- C₂N₂S [Pbca], (100)-plane biaxial strain: +2%: r²SCAN+D3(BJ) cell length a 6.472 Å, b lattice parameter 12.49 Å, lattice parameter c 8.598 Å, calculated density 1.607 g/cm³, nearest-neighbor distance averaged over all atoms 1.264 Å, shortest N–neighbor distance in the first coordination shell 1.157 Å [measured: C2N2S (Pbca): a = 6.87, b = 12.84, c = 8.56 Å (diffraction, on the paper's own axes)]
- ZrMnPt2 [Pmmm], +0.5% biaxial strain in the (001) plane: DFT (PBEsol) (remark: not the ground state) cell length a 3.901 Å, b lattice parameter 3.983 Å, lattice parameter c 3.992 Å, calculated density 14.36 g/cm³, nearest-neighbor distance averaged over all atoms 2.787 Å, shortest Zr–neighbor distance in the first coordination shell 2.787 Å
- rhombohedral perovskite LaAlO₃: HSE06 hybrid DFT cell length a 5.358 Å, lattice parameter c 13.06 Å, calculated density 6.560 g/cm³, nearest-neighbor distance averaged over all atoms 2.019 Å, shortest La–neighbor distance in the first coordination shell 2.490 Å, longest La–X distance (X = first-shell neighbor) 2.868 Å [measured: a = 3.79 Å (rhombohedrally distorted perovskite, pseudo-cubic cell), density 6.532 g/cm³ (perovskite, from unit-cell volume)]
- hexagonal Sb₂Te, uniaxially strained by +1.5% along [112̄0]: r²SCAN+D3(BJ) cell length a 4.307 Å, lattice parameter c 17.65 Å, calculated density 6.457 g/cm³, nearest-neighbor distance averaged over all atoms 2.975 Å, shortest Te–neighbor distance in the first coordination shell 2.996 Å, longest Te–X distance (X = first-shell neighbor) 3.170 Å [measured: unstrained Sb2Te (P-3m1): a = 4.272, c = 17.633 Å]
- ordered In₀.₂₅Al₀.₇₅As [Pmm2]: HSE06 hybrid DFT cell length a 4.082 Å, b lattice parameter 8.174 Å, lattice parameter c 5.778 Å, calculated density 4.267 g/cm³, nearest-neighbor distance averaged over all atoms 2.476 Å
- Mn₂CoSi₃ [Cmmm], uniaxially strained by +4.5% along [100]: r2SCAN meta-GGA cell length a 5.156 Å, b lattice parameter 8.164 Å, lattice parameter c 3.913 Å, calculated density 5.103 g/cm³, nearest-neighbor distance averaged over all atoms 2.409 Å, shortest Co–neighbor distance in the first coordination shell 2.404 Å
- ZnSnSb2 [I-42d], -2% biaxial strain in the (110) plane: HSE06 hybrid DFT cell length a 6.302 Å, lattice parameter c 12.43 Å, calculated density 5.755 g/cm³, nearest-neighbor distance averaged over all atoms 2.666 Å, shortest Sn–neighbor distance in the first coordination shell 2.793 Å, longest Sn–X distance (X = first-shell neighbor) 2.813 Å [measured: unstrained ZnSnSb2 (chalcopyrite, I-42d): a = 6.273, c = 12.546 Å (298 K), density 5.752 g/cm³ (X-ray)]
- Cs2InSb [P21/m], -1% uniaxial strain along [010]: HSE06 hybrid DFT cell length a 7.909 Å, b lattice parameter 4.618 Å, lattice parameter c 11.43 Å, calculated density 4.194 g/cm³, nearest-neighbor distance averaged over all atoms 3.416 Å, shortest In–neighbor distance in the first coordination shell 2.917 Å
- TiMoReS₆ [Cm]: r²SCAN+rVV10 cell length a 15.33 Å, b lattice parameter 3.196 Å, lattice parameter c 7.116 Å, calculated density 5.333 g/cm³, nearest-neighbor distance averaged over all atoms 2.390 Å, β angle of the conventional unit cell 111.1 °
- Ti₄CoCu [P4/mmm]: DFT (PBEsol) cell length a 2.927 Å, lattice parameter c 10.02 Å, calculated density 6.072 g/cm³, nearest-neighbor distance averaged over all atoms 2.610 Å, shortest Co–neighbor distance in the first coordination shell 2.547 Å, longest Co–X distance (X = first-shell neighbor) 2.547 Å
- CClN [Pmmn]: HSE06+D3 cell length a 3.986 Å, b lattice parameter 5.705 Å, lattice parameter c 5.675 Å, calculated density 1.582 g/cm³, nearest-neighbor distance averaged over all atoms 1.306 Å, shortest N–neighbor distance in the first coordination shell 1.157 Å [measured: a = 3.977, b = 5.684, c = 5.74 Å (diffraction, on the paper's own axes)]
- ZrTa₂SiC₄ [P3m1]: r2SCAN meta-GGA cell length a 3.360 Å, lattice parameter c 11.16 Å, calculated density 8.053 g/cm³, nearest-neighbor distance averaged over all atoms 2.013 Å
- BaPbTi₂O₆ [Amm2], uniaxially strained by +0.8% along [010]: r2SCAN meta-GGA cell length a 7.855 Å, b lattice parameter 5.707 Å, lattice parameter c 5.731 Å, calculated density 6.932 g/cm³, nearest-neighbor distance averaged over all atoms 2.031 Å, shortest O–neighbor distance in the first coordination shell 1.856 Å
- GaB₂As₃ [P6₃mc], (0001)-plane biaxial strain: -0.5%: r2SCAN meta-GGA cell length a 3.547 Å, lattice parameter c 18.03 Å, calculated density 5.345 g/cm³, nearest-neighbor distance averaged over all atoms 2.137 Å, shortest As–neighbor distance in the first coordination shell 2.077 Å, longest As–X distance (X = first-shell neighbor) 2.428 Å
- SrMg2InGe [I4mm]: r2SCAN meta-GGA cell length a 4.574 Å, lattice parameter c 12.15 Å, calculated density 4.229 g/cm³, nearest-neighbor distance averaged over all atoms 2.888 Å, shortest Mg–neighbor distance in the first coordination shell 2.775 Å, longest Mg–X distance (X = first-shell neighbor) 3.234 Å
- ordered Sc₂Cd₀.₅Zn₀.₅Cu [R3̄m], (0001)-plane biaxial strain: -0.75%: r2SCAN meta-GGA cell length a 4.683 Å, lattice parameter c 23.25 Å, calculated density 5.469 g/cm³, nearest-neighbor distance averaged over all atoms 2.832 Å, shortest Cd–neighbor distance in the first coordination shell 2.910 Å, longest Cd–X distance (X = first-shell neighbor) 3.312 Å